At the hybrid DFT (HSE06) level, B substituting for C in Rb2HgC4N4 (Fd-3m) (1 in 16) shows a computed widest gap in the density of states around E_F of 4.238 eV, a computed electronic gap between occupied and empty levels of 1.899 eV, a net spin magnetic moment per cell of 1 Bohr magnetons and a largest on-site spin moment of 0.130 Bohr magnetons.

At the hybrid DFT (HSE06) level, a Se substitutional on S (Se(S)) (site 4 of 4) in RbIn5S8 (C2/m) (1 in every 16 substituted) shows a computed widest gap in the density of states around E_F of 2.260 eV and a computed electronic gap between occupied and empty levels of 2.260 eV.

According to DD-r²SCANH, KMgH9C2O10 (P-1) has a computed widest gap in the density of states around E_F of 9.881 eV and a computed electronic gap between occupied and empty levels of 9.881 eV.

According to hybrid DFT (HSE06), SrB2S4 (Cc) has a computed widest gap in the density of states around E_F of 3.658 eV and a computed electronic gap between occupied and empty levels of 3.658 eV.

At the HISS level, Si substituting for N in Ba3ZnN2O (P4/mmm) (1 in 8) shows a computed widest gap in the density of states around E_F of 0.995 eV, a computed electronic gap between occupied and empty levels of 0.000 eV, a net spin magnetic moment per cell of 1 Bohr magnetons and a largest on-site spin moment of 0.227 Bohr magnetons.

According to hybrid DFT (HSE06), a Zn substitutional on Mg (Zn(Mg)) in KMgAgSe2 (C2/m) (1 in every 6 substituted) has a computed widest gap in the density of states around E_F of 2.589 eV and a computed electronic gap between occupied and empty levels of 2.589 eV.

According to DFT-LDA, a Sn substitutional on In (Sn(In)) (site 3 of 4) in In2AlP3 (P3m1) (1 in every 16 substituted) has a computed widest gap in the density of states around E_F of 0.716 eV and a computed electronic gap between occupied and empty levels of 0.000 eV.

According to hybrid DFT (HSE06), a Se substitutional on N (Se(N)) (next to 1 P) in wurtzite-derived Zn2PN3 (1 in every 18 substituted) has a computed widest gap in the density of states around E_F of 1.474 eV, a computed electronic gap between occupied and empty levels of 1.132 eV, a net spin magnetic moment per cell of 1 Bohr magnetons and a largest on-site spin moment of 0.122 Bohr magnetons. In the lab, undoped Zn2PN3 (Cmc21) shows a band gap of 3.7 eV (powder, diffuse reflectance).

According to WC, BaWN3 (P1) has a computed widest gap in the density of states around E_F of 0.841 eV and a computed electronic gap between occupied and empty levels of 0.841 eV.

According to hybrid DFT (HSE06), a Cl substitutional on S (Cl(S)) (site 2 of 5) in Pb4Cd3S5Te2 (Cm) (Cl doping level: 20%) has a computed widest gap in the density of states around E_F of 1.091 eV and a computed electronic gap between occupied and empty levels of 0.000 eV.

At the DD-r²SCANH level, a neutral Al vacancy (V(Al)) (site 2 of 8) in Al8N7P (Cm) (32-atom supercell) (remark: doubtful) shows a computed widest gap in the density of states around E_F of 1.121 eV, a net spin magnetic moment per cell of 0.000 Bohr magnetons and a largest on-site spin moment of 0.000 Bohr magnetons.

At the GW (G0W0 from r²SCAN) level, a N substitutional on O (N(O)) (site 1 of 4) in potassium plumbite (P-1) (1 in every 16 substituted) shows a computed widest gap in the density of states around E_F of 2.559 eV and a computed electronic gap between occupied and empty levels of 2.559 eV.

According to hybrid DFT (HSE06), a nanosheet of Ta2WMo2S10 has a computed widest gap in the density of states around E_F of 1.248 eV and a computed electronic gap between occupied and empty levels of 0.000 eV.

According to r²SCAN+rVV10, the neutral Sn self-interstitial (Sn(i)) in ZrTiSnS6 (P3m1) (36-atom supercell) (remark: doubtful: the moment doesn't fit the electron count, so bands are partly filled on this k-mesh) has a computed widest gap in the density of states around E_F of 0.317 eV and a computed electronic gap between occupied and empty levels of 0.000 eV.

At the hybrid DFT (HSE06) level, a B substitutional on Si (B(Si)) in AgCuZnSiTe4 (I-4) (1 in every 4 substituted) shows a computed widest gap in the density of states around E_F of 0.926 eV and a computed electronic gap between occupied and empty levels of 0.000 eV.

According to DFT (r2SCAN), Co substituting for Cu in CuMoO4-III (P-1) (1 in 4) (remark: not the ground state) has a computed widest gap in the density of states around E_F of 0.523 eV and a computed electronic gap between occupied and empty levels of 0.241 eV.